DFT results

1. La₂YLuO₆ in P2₁/c: r2SCAN+D3(BJ)-ATM reciprocal of the direction-averaged inverse hole effective mass 1.155 mₑ
2. BaScSiF in P4/nmm, +1.5% biaxial strain in the (100) plane: GW (G₀W₀@r2SCAN) calculated minimum direct band gap 1.718 eV
3. TiCoPtGa in I4̄m2: BLYP volume 14.6 Å^3/atom
4. Nb₂Ru in I4/mmm: PBEsol electron-phonon resistivity at 300 K 36.4 μΩ·cm
5. CaAuCuSi₂ in I4̄m2: PBEsol lowest ω_opt(Γ) (< 0 if imaginary) 85.30 cm^-1, phonon-limited basal-plane resistivity at room temperature 12.09 μΩ·cm, e-ph resistivity at room temperature (I ∥ c) 7.960 μΩ·cm, EPC constant λ 0.260, electron mean free path at room temperature 14.07 nm
6. Mg₃ZnCd in Imm2, at 1.5 GPa: LDA mean density of states in a window of roughly ±0.2 eV centred on EF 0.305 states/eV per atom
7. YZn₂Al₂ in Fmmm: MACE-MPA-0 (machine-learned potential) volume 18.6 Å^3/atom
8. Y2CuAgC in P4/mmm: MS-PBEl volume 19.1 Å^3/atom
9. MgCd₂WO₆ in R3, at 10 GPa: r2SCAN (remark: without LO-TO splitting) highest phonon wavenumber at q = 0 (without LO–TO splitting) 868 cm^-1
10. Na₂Li₂CaP₂ in R3̄m: PBEsol calculated energy band gap 1.19 eV
11. orthorhombic AgCNS: PBEsol (remark: without LO-TO splitting) highest phonon wavenumber at q = 0 (without LO–TO splitting) 2144 cm^-1; vs experiment: AgCNS (C2/c): highest zone-centre phonon 2150 cm⁻¹ (powder, Raman)
12. GaAl₃N₄ in C2/m, -1.5% biaxial strain in the (001) plane, other dimensions held: HSE06+BSE index of refraction n at a wavelength of 589 nm accounting for electron-hole attraction 2.372